Simulation summary

HSE06+D3 gives C22H12S4 [P-1] (at 4 GPa) a volume of 9 Å³/atom. Experiment gives C22H12S4 (P-1) at ambient pressure a volume of 10.92 Å³/atom (93 K, diffraction).
PBEsol gives SnPb12Si [R3m] a volume of 39 Å³/atom.